tetragonal WAsO₄ (space group I4₁/a)
functional: PBEsol
cell volume per atom: 11.1 Å³ per atom

trigonal AuSbAsCl (space group P3m1), external pressure of 6 GPa
functional: PBE+D3(BJ)
cell volume per atom: 20.7 Å³ per atom

rhombohedral Si₅C₃Ge₂ (space group R3m), external pressure of 5 GPa
functional: CHGNet 0.3.0 (machine-learned potential)
remark: doubtful: it relaxed to a cell whose proportions differ from the given one's by over 8%
cell volume per atom: 13.0 Å³ per atom

Si2CGe (space group Cm), -1.2% uniaxial strain along [100]
functional: LDA
cell volume per atom: 14.5 Å³ per atom

hexagonal ZrSiC₂ (space group P6₃mc)
functional: PET-OMat-S (machine-learned potential)
cell volume per atom: 13.6 Å³ per atom

YBiCr2O6 (space group R3), +3.6% biaxial strain in the (0001) plane
functional: MACE-MPA-0 (machine-learned potential)
cell volume per atom: 13.3 Å³ per atom

hexagonal rubidium iodide (space group P6₃/mmc), optimized at 1 GPa from an initial P63/mmc cell
functional: MACE-MPA-0+D3(BJ) (machine-learned potential)
cell volume per atom: 45.3 Å³ per atom
lab value: RbI (Fm-3m) at ambient pressure: volume 49.21 Å³/atom (diffraction)

HgS (space group P63mc)
functional: PBEsol
cell volume per atom: 25.6 Å³ per atom
lab value: HgS (F-43m): volume 25.05 Å³/atom (diffraction)

wurtzite indium(III) antimonide, Cmc21 symmetry before relaxation
functional: r2SCAN
cell volume per atom: 35.3 Å³ per atom
lab value: InSb (F-43m): volume 33.85 Å³/atom (diffraction)

orthorhombic Pd-Pt-Sn compound PdPtSn₂ (space group Pmn2₁)
functional: PBEsol
cell volume per atom: 19.1 Å³ per atom

rock-salt lanthanum monosulfide
functional: r2SCAN
cell volume per atom: 25.5 Å³ per atom
lab value: volume 24.24 Å³/atom (diffraction)

cubic Li₂CuSb (lithium copper antimonide) (space group F-43m)
functional: r2SCAN+D4
cell volume per atom: 15.4 Å³ per atom

rhombohedral AuAlO₂ (gold aluminum oxide) (space group R-3m)
functional: r2SCAN+rVV10
cell volume per atom: 11.0 Å³ per atom

B2 MnAu (space group Pm-3m)
functional: SevenNet-0 (machine-learned potential)
cell volume per atom: 16.8 Å³ per atom

monoclinic ordered Al₀.₂₅In₀.₂₅Ga₀.₅Sb (space group Pm), +0.8% isotropic strain within the (001) plane
functional: PBE
remark: doubtful: the k-mesh, or the interpolation on it, may be too coarse
cell volume per atom: 32.0 Å³ per atom

cubic Ir-Co compound IrCo₃ (space group Pm-3m)
functional: LDA
remark: doubtful
cell volume per atom: 10.9 Å³ per atom

Sn2CGe (space group R3m)
functional: PBEsol
cell volume per atom: 21.8 Å³ per atom

monoclinic ordered ZnS₀.₅Se₀.₅ (space group Cm)
functional: SevenNet-0 (machine-learned potential)
cell volume per atom: 21.9 Å³ per atom

hexagonal ordered GaTe₀.₅Se₀.₅ (space group P-6m2), uniaxial strain ∥ [11-20]: +1%
functional: PBE+D3(BJ)
cell volume per atom: 27.4 Å³ per atom

MgZnSn2O6 (space group R3)
functional: rigid-ion Morse (force field)
cell volume per atom: 11.3 Å³ per atom

B1 indium(III) nitride
functional: r2SCAN
cell volume per atom: 12.6 Å³ per atom
lab value: InN (P63mc): volume 15.39 Å³/atom (diffraction)

tetragonal gallium orthophosphate (space group I-4)
functional: MACE-MPA-0 (machine-learned potential)
cell volume per atom: 16.0 Å³ per atom
lab value: GaPO4 (P3121): volume 12.60 Å³/atom (173 K, diffraction)

GeSi5N8 (space group I-4), +1.5% uniaxial strain along [110]
functional: LDA
cell volume per atom: 9.8 Å³ per atom

demicheleite-(I) (bismuth sulfide iodide), uniaxial strain ∥ [100]: -4.5%
functional: rev-vdW-DF2
cell volume per atom: 30.2 Å³ per atom
lab value: unstrained BiSI (Pnma): volume 29.62 Å³/atom (diffraction)

SnSi2Ge3 (space group P3m1)
functional: GFN1-xTB (tight binding)
cell volume per atom: 24.9 Å³ per atom

rhombohedral CdZn₆Se₃Te₄ (space group R3m)
functional: PBEsol
cell volume per atom: 26.3 Å³ per atom

orthorhombic TiPtSi (titanium platinum silicide) (space group Pnma)
functional: r2SCAN
cell volume per atom: 14.8 Å³ per atom

tetragonal ordered Cs₀.₅Rb₀.₅PbBr₃ (space group P4/mmm)
functional: LAK
cell volume per atom: 42.7 Å³ per atom

A15 Ta₃Au
functional: EAM (force field)
cell volume per atom: 18.9 Å³ per atom
lab value: volume 17.78 Å³/atom (diffraction)

trigonal ordered InAs₀.₅Sb₀.₅ (space group P3m1)
functional: PBEsol
cell volume per atom: 31.4 Å³ per atom

tetrataenite (NiFe)
functional: PBEsol
cell volume per atom: 10.8 Å³ per atom
lab value: volume 11.49 Å³/atom (diffraction)

Cu2ZnSnS4 (space group I-4)
functional: PBE+D3(BJ)
cell volume per atom: 19.8 Å³ per atom
lab value: volume 20.02 Å³/atom (293 K, diffraction)